{"formula": "KNa₃Te₂", "sg": "P4̄m2", "xc": "PBEsol", "bulk modulus K [GPa]": 18}
{"formula": "CdZn₂SeTeS", "sg": "Cm", "xc": "PBEsol", "bulk modulus K [GPa]": 57}
{"formula": "Mg₅GaSn", "sg": "P4/mmm", "xc": "PET-OMAD-S (machine-learned potential)", "bulk modulus K [GPa]": 41}
{"formula": "TaIr", "sg": "P4/mmm", "xc": "LDA", "bulk modulus K [GPa]": 323}
{"formula": "Mn₅Ga", "sg": "Cmmm", "xc": "MACE-MPA-0 (machine-learned potential)", "remark": "doubtful: it relaxed to a cell whose proportions differ from the given one's by over 8%", "bulk modulus K [GPa]": 160}
{"formula": "CoPd7", "sg": "I4/mmm", "xc": "PBEsol", "bulk modulus K [GPa]": 204}
{"formula": "LiY₂Ag", "sg": "P4/mmm", "xc": "HSE06", "bulk modulus K [GPa]": 45}
{"formula": "NaBaAs", "sg": "P4/nmm", "xc": "PBEsol", "bulk modulus K [GPa]": 32}
{"formula": "Rh₆Cu₃SnSi₂", "sg": "Immm", "xc": "PBEsol", "bulk modulus K [GPa]": 233}
{"formula": "SrPdSb", "sg": "P-6m2", "xc": "LDA", "bulk modulus K [GPa]": 66}
{"formula": "Ti₃Mo₃AgAl", "sg": "R3", "xc": "PBEsol", "bulk modulus K [GPa]": 176}
{"formula": "In₄GeS₃", "sg": "I4/mmm", "xc": "HSE06", "bulk modulus K [GPa]": 66}
{"formula": "HfRhNiCu", "sg": "Pmmm", "xc": "PBEsol", "bulk modulus K [GPa]": 200}
{"formula": "LaYH4", "sg": "P4/nmm", "case": "2 + 2 superlattice", "xc": "SevenNet-l3i5 (machine-learned potential)", "bulk modulus K [GPa]": 75}
{"formula": "cristobalite-like BPO₄", "case": "at 8 GPa", "xc": "PET-OMAD-S (machine-learned potential)", "bulk modulus K [GPa]": 88, "experimental value": "BPO4 (I-4): bulk modulus 56 GPa (powder, high-pressure X-ray diffraction)"}
{"formula": "khatyrkite (Al₂Cu)", "xc": "PBEsol", "bulk modulus K [GPa]": 109, "experimental value": "bulk modulus 117 GPa (powder, equation of state fit)"}
{"formula": "Cu2NiZrO4", "sg": "P2/m", "xc": "PBEsol", "bulk modulus K [GPa]": 141}
{"formula": "Y₂VAsO₈", "sg": "I4̄m2", "xc": "r2SCAN", "bulk modulus K [GPa]": 141}
{"formula": "ScZrZn2", "sg": "Amm2", "xc": "PBEsol", "bulk modulus K [GPa]": 95}
{"formula": "NbPtZn", "sg": "Cmcm", "xc": "PBEsol", "bulk modulus K [GPa]": 199}
{"formula": "Ag₂Cd₂I₃Cl₃", "sg": "Cm", "xc": "PBEsol", "bulk modulus K [GPa]": 22}
{"formula": "BaCu2P2", "sg": "I4/mmm", "xc": "MACE-MPA-0 (machine-learned potential)", "bulk modulus K [GPa]": 58}
{"formula": "PbCd₃Te₄", "sg": "Cm", "xc": "PBEsol", "bulk modulus K [GPa]": 29}
{"formula": "CsSnCl₂Br", "sg": "Cm", "xc": "PBEsol", "bulk modulus K [GPa]": 14}
{"formula": "MgHf2C", "sg": "R-3m", "xc": "PBEsol", "bulk modulus K [GPa]": 101}
{"formula": "K2TlCl3", "sg": "Immm", "xc": "LDA", "bulk modulus K [GPa]": 27}
{"formula": "Cs₃H₂F", "sg": "Immm", "xc": "PBEsol", "bulk modulus K [GPa]": 14}
{"formula": "TaMo₅", "sg": "P3̄m1", "xc": "PBEsol", "bulk modulus K [GPa]": 268}
{"formula": "CsLiPdF₆", "sg": "P312", "xc": "SevenNet-0 (machine-learned potential)", "bulk modulus K [GPa]": 24}
{"formula": "Ti₄P₅", "sg": "I4/m", "xc": "PET-OMat-S (machine-learned potential)", "bulk modulus K [GPa]": 101}
{"formula": "Li₃SbO₄", "sg": "P4̄3n", "xc": "MACE-MPA-0 (machine-learned potential)", "bulk modulus K [GPa]": 50}
{"formula": "AlGa3Se4F4", "sg": "P3m1", "xc": "HSE06+D3(BJ)", "bulk modulus K [GPa]": 34}